Simulation summary

When alpha-PbO2-type SnO2 (space group Pbcn) is calculated with DFT-PBE, the theoretical energy band gap is 1.1 eV. Measurements on SnO2 (Pbcn) find a band gap of 3.74 eV (film, optical transmission). We ran DFT-PBEsol on In2Ga2N3As (space group Cm) and found that its formation enthalpy is 0.0 eV atom⁻¹. We ran PW91 on the (100) surface of WOS (space group Cmmm) (13.8 Å film) (remark: doubtful: it includes the strain energy of another functional's geometry) and found that its E_surf is 0.8 J/m2. We ran DFT-PBEsol on a (010)-oriented K2PdO2 surface (space group Immm) (5.3 Å film) and found that its ionization potential is 1.6 eV. We ran DFT-PBE on a neutral Ga monovacancy in GaBBi2 (space group P3m1) (36-atom cell) and found that its average outward displacement of the defect's nearest neighbors is -0.347 Å and its maximum change in position of a host atom is 0.425 Å. When a (10-10)-oriented W2AlN surface (space group P6_3/mmc) (9.8 Å film) is calculated with DFT-PBE, the E_surf is 2.1 J/m2. When a neutral N monovacancy (next to 2 Hf and 4 Ti) in ordered Hf0.5Ti0.5N (space group P4/mmm) (32-atom cell, from the pure elements) is calculated with DFT-PBEsol, the defect formation enthalpy ΔHf is 3.0 eV. When a neutral N monovacancy (site 2 of 2) in β-Ge3N4 (space group P6_3/m) (28-atom cell, Ge-rich) is calculated with DFT-PBEsol, the defect formation enthalpy ΔHf is 2.5 eV. When a neutral Th antisite on the Rh site (next to 3 Ga and 6 Th) in ThRhGa (space group P31m) (27-atom cell, from the pure elements) is calculated with SevenNet-0 (machine-learned potential), the defect formation enthalpy ΔHf is 3.5 eV. When a nanosheet of ZrTe5 (space group Cmcm) (1 layer) is calculated with r2SCAN+D3(BJ), the workfunction is 4.4 eV. When a (100) film of VO2 (about 9 Å thick, with S for the outermost O) is calculated with optB86b-vdW, the net magnetic moment μ is 0.3 μB/atom. We ran PBE+D3 on a nanosheet of CuSe (space group Pmmn) (2 layers) and found that its N(E) within ~0.2 eV of EF is 0.424 states/eV per atom.